Q: What does DFT-PBEsol give for YScInN3 [Imm2]?
A: The mean atomic volume is 12.7 Å3/atom.

Q: What does vdW-DF-cx give for TiTa<sub>6</sub> [R-3]?
A: The mean atomic volume is 17.6 Å3/atom.

Task: estimate the PET-OMat-S (machine-learned potential) result for E-phase TiNiSi.
Answer: mean atomic volume 13.2 Å3/atom
Experimentally, it has a volume of 13.19 Å³/atom (diffraction).

Task: estimate the PET-OMat-S (machine-learned potential) result for In<sub>2</sub>GaAlSe<sub>3</sub>S<sub>3</sub> [P1].
Answer: mean atomic volume 22.4 Å3/atom

Task: estimate the DFT-PBEsol result for Sc3AlN4 [Pmmm].
Answer: mean atomic volume 10.6 Å3/atom

Q: What does DFT-PBE give for Nb<sub>3</sub>B<sub>2</sub> [P4/mbm]?
A: The mean atomic volume is 12.7 Å3/atom.

Task: estimate the DFT-r2SCAN result for Ga<sub>2</sub>AlBP<sub>4</sub> [Pm].
Answer: mean atomic volume 18.0 Å3/atom

Q: What does Stillinger-Weber (force field) give for Zn<sub>2</sub>Cd<sub>3</sub>S<sub>3</sub>Se<sub>2</sub> [Cm]?
A: The mean atomic volume is 23.9 Å3/atom.

Q: What does DFT-PBEsol give for SrBiO<sub>2</sub>I [Cmcm]?
A: The mean atomic volume is 22.5 Å3/atom.
In experiments on it, the volume is 22.80 Å³/atom (diffraction).

Task: estimate the DFT-PBE result for CuSeS [Pca2<sub>1</sub>].
Answer: mean atomic volume 18.1 Å3/atom

Task: estimate the DFT-r2SCAN result for Sn3Ge2 [P4/mbm].
Answer: mean atomic volume 23.9 Å3/atom

Task: estimate the PET-OMAD-S+D3(BJ) (machine-learned potential) result for BeCdZnSe<sub>3</sub> [P3m1].
Answer: mean atomic volume 21.6 Å3/atom

Task: estimate the LAK result for Li [Fm-3m].
Answer: mean atomic volume 20.9 Å3/atom
In experiments on Li (Fm-3m), the volume is 21.35 Å³/atom (diffraction).

Task: estimate the DFT-PBE result for Cs<sub>2</sub>PbCdCl<sub>6</sub> [P4/mmm].
Answer: mean atomic volume 33.8 Å3/atom

Q: What does DFT-PBE give for HfZrTi<sub>2</sub>O<sub>8</sub> [I-4m2]?
A: The mean atomic volume is 12.4 Å3/atom.

Task: estimate the SevenNet-0 (machine-learned potential) result for LaRh3B2 [P6/mmm].
Answer: mean atomic volume 13.9 Å3/atom
Measurements on it find a volume of 13.63 Å³/atom (diffraction).

Task: estimate the DFT-r2SCAN result for Al<sub>3</sub>As<sub>2</sub>Sb [I-4m2].
Answer: mean atomic volume 25.0 Å3/atom

Task: estimate the MACE-MPA-0 (machine-learned potential) result for GeCSi10 [Cm].
Answer: mean atomic volume 18.8 Å3/atom

Task: estimate the PET-OMat-S+D3(BJ) (machine-learned potential) result for SnGe4Si [P3m1].
Answer: mean atomic volume 24.4 Å3/atom

Task: estimate the DFT-PBE result for Sr2SeS [P4/mmm].
Answer: mean atomic volume 29.6 Å3/atom

Task: estimate the DFT-PBE result for glaserite-type K<sub>3</sub>ScV<sub>2</sub>O<sub>8</sub>.
Answer: mean atomic volume 15.9 Å3/atom
When it is measured, the volume is 15.36 Å³/atom (293 K, diffraction).

Task: estimate the DFT-r2SCAN result for Al<sub>2</sub>Cu [P-3m1].
Answer: mean atomic volume 14.2 Å3/atom
When Al2Cu (I4/mcm) is measured, the volume is 14.96 Å³/atom (diffraction).

Task: estimate the SevenNet-0+D3(BJ) (machine-learned potential) result for IrBr3 [C2/m].
Answer: mean atomic volume 26.2 Å3/atom
Measurements on it find a volume of 25.96 Å³/atom (diffraction).

Task: estimate the DFT-PBEsol result for LiBiSeTe [Pmn2<sub>1</sub>].
Answer: mean atomic volume 26.8 Å3/atom